Crystal, Symmetry, Case, Theory, Remark, Result, experimental value
fluorite-type cobalt disilicide, -, -0.8% biaxial strain in the (001) plane, PBEsol, -, lowest zone-center optical phonon frequency (negative if imaginary) 332.1 cm-1, -
Ca2Au3Sb3O8, R32, -, SevenNet-l3i5 (machine-learned potential), without LO-TO splitting, highest phonon wavenumber at q = 0 (without LO–TO splitting) 380 cm-1, -
CdSiCl6, -, 2D sheet, HSE06+D3(BJ), -, valence band maximum below the vacuum level 8.58 eV, -
Na2CO3, C2/m, +3% biaxial strain in the (001) plane, PBEsol, -, cell volume per atom 11.8 Å³/atom, unstrained Na2CO3 (C2/m): volume = 11.52 Å³/atom (diffraction)
scandium indium nitride Sc5In2N7, I4/mmm, -2% biaxial strain in the (110) plane, PBE, -, lattice constant a 3.220 Å; length of lattice vector c 31.59 Å; ρ_calc 5.606 g/cm3; average nearest-neighbour interatomic distance 2.214 Å; minimum distance from In to its nearest neighbors 2.237 Å; longest center-to-vertex distance in the In coordination polyhedron 2.319 Å, -
β-Ge3N4, P63/m, +1% uniaxial strain along [0001], PBE, -, lattice constant a 8.106 Å; length of lattice vector c 3.142 Å; ρ_calc 5.087 g/cm3; average nearest-neighbour interatomic distance 1.855 Å; minimum distance from N to its nearest neighbors 1.850 Å; longest center-to-vertex distance in the N coordination polyhedron 1.863 Å, "unstrained Ge3N4 (P63/m): a = 8.032 Å (powder diffraction); unstrained Ge3N4 (hexagonal): density = 5.25 g/cm³ (powder, 298 K)"
rutile VO2, P42/mnm, -, PBEsol, -, cell volume per atom 9.6 Å³/atom, volume = 9.77 Å³/atom (diffraction)
NbTi3Si2Ge2, Pmmm, -, r2SCAN, -, electronic DOS in a window of about ±0.2 eV centered on the Fermi energy 0.547 states/eV per atom, -
zirconium molybdenum nitride ZrMoN2, P-3m1, -, LDA, -, cell volume per atom 10.7 Å³/atom, -
YGa4BN6, P3m1, -, PBEsol, -, cell volume per atom 11.4 Å³/atom, -
Ta3As5, Pmmm, at 8 GPa, PBE, -, electronic DOS in a window of about ±0.2 eV centered on the Fermi energy 0.530 states/eV per atom, -
indium gallium aluminum nitride In4GaAlN6, Cm, -1.2% uniaxial strain along [100], PBEsol, -, cell volume per atom 13.6 Å³/atom, -